Calculated properties

crystal & symmetry & system & theory & remark & result & experimental value \\
\hline
stannite-type SnCoCu₂S₄ & - & - & r2SCANh & - & volume per atom 19.5 Å³/atom & volume = 19.63 Å³/atom (diffraction) \\
FeB-type NiY & Pnma, orthorhombic & - & vdW-DF3-opt2 & - & length of lattice vector a 7.004 Å; lattice parameter b 4.157 Å; unit-cell edge length c 5.389 Å & a = 7.156, b = 4.124, c = 5.515 Å (diffraction, on the paper's own axes) \\
zircon-type ZrSiO₄ & - & - & DFT-r2SCAN & - & length of lattice vector a 6.624 Å; unit-cell edge length c 5.988 Å & a = 6.607, c = 5.982 Å (zircon) \\
Na2WO4 & Fd-3m & on the r2SCAN structure & diffusion Monte Carlo & - & cohesion energy 5.30 eV per atom & - \\
monoclinic Ga₂BaGe₂O₈ & P2₁/c, monoclinic & - & DFT-PBEsol & - & formation energy from the elements -2.07 eV per atom & - \\
monoclinic molybdenum fluoride (MoF₅) & C2/m, monoclinic & - & r2SCANh & - & formation energy from the elements -2.70 eV per atom & formation enthalpy = -1387 kJ/mol (alkaline hydrolysis calorimetry) \\
tetragonal LaOBr & P4/nmm, tetragonal & - & MS2 & - & computed minimum direct energy gap 4.24 eV & band gap = 5.35 eV (powder, diffuse reflectance) \\
orthorhombic barium manganese fluoride (BaMnF₄) & Cmc2₁, orthorhombic & - & vdW-DF-cx & - & spin moment of manganese 4.08 μB & ordered moment = 4.8 μB (for Mn, neutron diffraction) \\
monoclinic WNiO₄ & - & - & vdW-DF2 & - & volume per atom 11.5 Å³/atom & volume = 10.65 Å³/atom (diffraction) \\
tetragonal yttrium chromium oxide (YCrO₄) & I4₁/amd, tetragonal & - & BLYP & - & net magnetization 0.17 μ_B/atom & - \\
cubic SiP₂ & - & - & BEEF-vdW & - & length of lattice vector a 5.737 Å & a = 5.705 Å (pyrite) \\
orthorhombic cadmium antimonide (CdSb) & Pbca, orthorhombic & - & optB88-vdW & - & polycrystalline shear modulus G 17.5 GPa; polycrystalline Young's modulus E 45.9 GPa; Poisson's ratio of a randomly oriented polycrystal 0.313; stiffness matrix element C11 57.7 GPa; stiffness matrix element C12 31.9 GPa; stiffness matrix element C13 27.1 GPa & - \\
monoclinic Yb₃K₆P₅S₂₀ & C2/c, monoclinic & - & r2SCAN+D4 & - & spin moment of ytterbium 0.75 μB & - \\
PtAs2 & Pa-3 & - & r2SCAN0 & - & computed band gap Eg 1.42 eV & band gap = 0.55 eV \\
double perovskite WNiBa₂O₆ & - & - & PBE+D3 & in its own antiferromagnetic order & net magnetization 0.00 μ_B/atom & - \\
stibnite Sb2S3 & Pnma & - & DFT-PBE & the highest polar mode's & Γ-point TO mode frequency 330 1/cm & - \\
SbSBr & Pnma & - & r2SCAN+D4 & - & length of lattice vector a 8.392 Å; lattice parameter b 3.953 Å; unit-cell edge length c 9.833 Å & a = 8.178, b = 3.934, c = 9.7 Å (diffraction, on the paper's own axes) \\
La2MgTiO6 & P21/c & - & vdW-DF3-opt2 & - & formation energy from the elements -3.51 eV per atom & - \\
B2 CsCl & - & - & AM05 & - & Γ-point TO mode frequency 74.9 1/cm & zone-centre TO phonon = 101 cm⁻¹ (CsCl type) \\
beta-Nb₃Br₈ & - & - & r2SCAN+D4 & - & volume per atom 26.3 Å³/atom & volume = 25.64 Å³/atom (diffraction) \\
orthorhombic TiOCl & Pmmn, orthorhombic & - & r2SCAN+U+rVV10 & - & length of lattice vector a 3.414 Å; lattice parameter b 3.774 Å; unit-cell edge length c 7.973 Å & a = 3.38, b = 3.79, c = 8.03 Å (diffraction, on the paper's own axes) \\
orthorhombic Ag₂GeS₃ & Cmc2₁, orthorhombic & - & DFT (LDA) & - & length of lattice vector a 11.536 Å; lattice parameter b 6.801 Å; unit-cell edge length c 6.373 Å & a = 11.79, b = 7.075, c = 6.342 Å (powder XRD refinement, on the paper's own axes) \\
orthorhombic BaI₂ & Pnma, orthorhombic & - & vdW-DF2 & - & length of lattice vector a 9.181 Å; lattice parameter b 5.492 Å; unit-cell edge length c 11.030 Å & a = 8.922, b = 5.304, c = 10.695 Å (quoted from Brackett et al., on the paper's own axes) \\
D022 Al₃V & - & - & vdW-DF3-opt2 & - & spin moment of vanadium 0.00 μB & - \\
tetragonal hafnium germanide (Hf₃Ge₂) & P4/mbm, tetragonal & - & BEEF-vdW & - & volume per atom 19.0 Å³/atom & - \\
Bi4Si3O12 & I-43d & - & revPBE+D3 & - & length of lattice vector a 10.303 Å & a = 10.3 Å (eulytite, neutron diffraction) \\
brownmillerite-type Co₂Sr₂O₅ & Ima2, orthorhombic & - & r2SCAN0 & - & computed minimum direct energy gap 3.98 eV & - \\
Heusler MnRu₂Ge & - & - & DFT-r2SCAN & - & volume per atom 13.4 Å³/atom & - \\
eta-Ni₂Ti₄O & - & - & HSE06+D3 & - & net magnetization 0.47 μ_B/atom & - \\
berthierite (FeSb₂S₄) & - & - & B3LYP & - & computed minimum direct energy gap 2.46 eV & - \\
sursassite Mn₂Al₃Si₃O₁₄H₃ & - & - & vdW-DF3-opt2 & - & K0 139 GPa & - \\
UO2 & Fm-3m & - & r2SCAN0 & - & computed band gap Eg 3.75 eV & band gap = 1.87 eV (approximate value) \\